Calculated properties

TiVSi4 in F222, (110) surface, 4.1 Å film
functional: PBE
average nearest-neighbor distance ⟨dNN⟩: 2.495 angstrom
slab thickness d between the centres of the outermost atoms: 2.349 angstrom
shortest nearest-neighbor distance: 2.447 angstrom

Hf3Ta2S6Se4 in P3m1, P substituting for Se (site 4 of 4), 1 in 12
functional: PET-OMAD-S (machine-learned potential)
remark: doubtful: it includes the strain energy of another functional's geometry
substitutional energy: 1.84 eV

AgAl2Cu in #160
functional: EAM (force field)
arithmetic mean of the Voigt and Reuss shear moduli: 35.30 GPa
E_VRH: 95.65 GPa
C11: 166.3 GPa
C12: 88.57 GPa
C13: 78.45 GPa
C33: 165.6 GPa

SSeSn in #11, neutral Se self-interstitial, under +1.6% of biaxial strain in the (100) plane ({0001} on the underlying hexagonal axes), 24-atom cell
functional: PBE+D3(BJ)
theoretical widest band gap in the vicinity of the Fermi level: 0.573 eV
theoretical gap between the highest occupied and lowest unoccupied levels: 0.573 eV
observed: SSeSn (alloy, P-3m1): band gap = 1.59 eV (nanostructure, diffuse reflectance)